Computed values

Calculations on Rb2Ag2ZrSe3S (space group P1) with r2SCAN+rVV10 yield a volume of 28.8 Å³ per atom.

With r2SCAN, we obtain for Sr2RhZn2 (space group C2/m) a volume of 25.6 Å³ per atom.

With r2SCAN, we obtain for MoCr2Ni9 (space group P4/mmm) a volume of 11.3 Å³ per atom.

With r2SCAN, we obtain for Sc4Ru2CuGa (space group R-3m) a volume of 17.0 Å³ per atom.

With r2SCAN, we obtain for Mg14CoBi (space group P-6m2) a volume of 21.9 Å³ per atom.

Experimentally, K3FeO2 (P41212) has a volume of 21.39 Å³/atom (diffraction). Calculations on K3FeO2 (space group P4_12_12) with r2SCAN yield a volume of 22.2 Å³ per atom.

Calculations on C16H12F3N3O3S (space group P-1) with r2SCAN+rVV10 yield a volume of 9.8 Å³ per atom.

Calculations on Li4AgCu3F12 (space group Im-3) with r2SCAN yield a volume of 10.0 Å³ per atom.